formula & symmetry & system & observed & functional & remark & result \\
\hline
CsCl-type ZnAu & - & - & volume 15.58 Å³/atom (diffraction) & MACE-MPA-0 (machine-learned potential) & - & mean atomic volume 16.2 A^3/atom \\
white tin (elemental tin) & - & +1% biaxial strain in the (001) plane & unstrained Sn (I41/amd): volume 27.05 Å³/atom (diffraction) & GFN1-xTB (tight binding) & - & mean atomic volume 22.6 A^3/atom \\
CaNi2Si2 & I4/mmm & - & - & MACE-MPA-0 (machine-learned potential) & - & enthalpy of formation -0.64 eV/atom \\
Ca2AsBr & R-3m & - & - & PBEsol+D3 & - & direction-averaged hole mass m$_{h}$ (harmonic mean) 0.538 m_0; Voigt–Reuss–Hill shear modulus 24.94 GPa; Hill Young's modulus E$_{H}$ 62.04 GPa; C$_{11}$ 78.43 GPa; C$_{12}$ 23.29 GPa \\
half-Heusler titanium cobalt antimonide & - & -1.2% biaxial strain in the (001) plane & unstrained TiCoSb (half-Heusler, F-43m): highest zone-centre phonon 264 cm⁻¹ (300 K, Raman spectroscopy) & GGA-PBEsol & without LO-TO splitting & highest-frequency Γ mode without LO–TO splitting 275 cm⁻¹ \\
LiIS$_{3}$ & P6$_{3}$, hexagonal & - & - & GGA-PBEsol & doubtful & enthalpy of formation -0.26 eV/atom \\
Ni$_{3}$PdIn$_{2}$ & P$\bar{6}$m2, hexagonal & - & - & GGA-PBE & - & N(E) within ~0.2 eV of E$_{F}$ 0.848 states/eV per atom \\
sphalerite-type cadmium(II) telluride & - & - & band gap 1.44 eV (β, 300 K) & PBE0 & - & theoretical lowest direct band-gap energy E$_{dir}$ 2.137 eV \\